First-principles data

Q: What does B3LYP give for GdFe3(BO3)4 (R32)?
A: The calculated E_g^dir is 3.65 eV.

Task: estimate the HSEsol result for EuWO4 (I41/a).
Answer: calculated band-gap energy 1.9 eV

Task: estimate the r2SCAN with independent particles and HSE06's gap, where absorption reaches 1 per μm result for monoclinic ZnAs2 (at the r2SCAN geometry).
Answer: calculated E_g^opt 1.03 eV
When it is measured, the band gap is 1.05 eV (monoclinic, exciton optical spectroscopy).

Task: estimate the r2SCAN+D4 result for C15 YIr2 (Fd-3m).
Answer: formation energy -0.9 eV/atom
Experimentally, it has a formation enthalpy of -178.2 kJ/mol (powder, direct synthesis calorimetry at 1473 K).

Task: estimate the LC-ωPBE result for KAg2PS4 (I-42m) (at the r2SCAN geometry).
Answer: calculated E_g^dir 7.70 eV

Q: What does r2SCAN0 give for Rb3Nb2AsSe11 (Cc)?
A: The mean atomic volume is 30 Å^3/atom.
In experiments on Rb3Nb2AsSe11 (Cc), the volume is 29.12 Å³/atom (diffraction).

Q: What does optB88-vdW give for Ru2TiGe (Fm-3m)?
A: The a is 6.078 angstrom.
Experiment gives it a = 6.034 Å (polycrystal, 300 K, powder X-ray diffraction).

Q: What does rev-vdW-DF2 give for spinel MgCr2O4?
A: The spin contribution to the Cr magnetic moment is 2.33 μB.
Measurements on MgCr2O4 (Fd-3m) find an ordered moment of 2.63 μB (for Cr, 4.2 K).

Task: estimate the r2SCAN+D4 result for monoclinic As2Te3.
Answer: isotropic shear modulus 17.0 GPa, polycrystalline Young's modulus E 41.1 GPa, Poisson's ratio of a randomly oriented polycrystal 0.211, elastic tensor component C11 35.5 GPa, elastic tensor component C12 7.0 GPa and elastic tensor component C13 6.8 GPa

Q: What does r2SCAN+D3 give for rhombohedral BiFeO3 (R3c)?
A: The elastic tensor component C33 is 160 GPa, the elastic tensor component C44 is 38.1 GPa and the elastic tensor component C66 is 52.0 GPa.
Experimentally, it has a C44 of 40 GPa (by acoustic pump-probe spectroscopy, on a single crystal).

Task: estimate the r2SCAN+rVV10 result for colquiriite-type LiSrAlF6.
Answer: isotropic shear modulus 32.4 GPa, polycrystalline Young's modulus E 83.9 GPa, Poisson's ratio of a randomly oriented polycrystal 0.296, elastic tensor component C11 109 GPa, elastic tensor component C12 43.1 GPa and elastic tensor component C13 51.3 GPa
When it is measured, the Young's modulus is 109 GPa (trigonal, 300 K).

Q: What does HSE06 give for Ru2Si3 (Pbcn)?
A: The mean atomic volume is 14 Å^3/atom.
As measured, it has a volume of 13.45 Å³/atom (diffraction).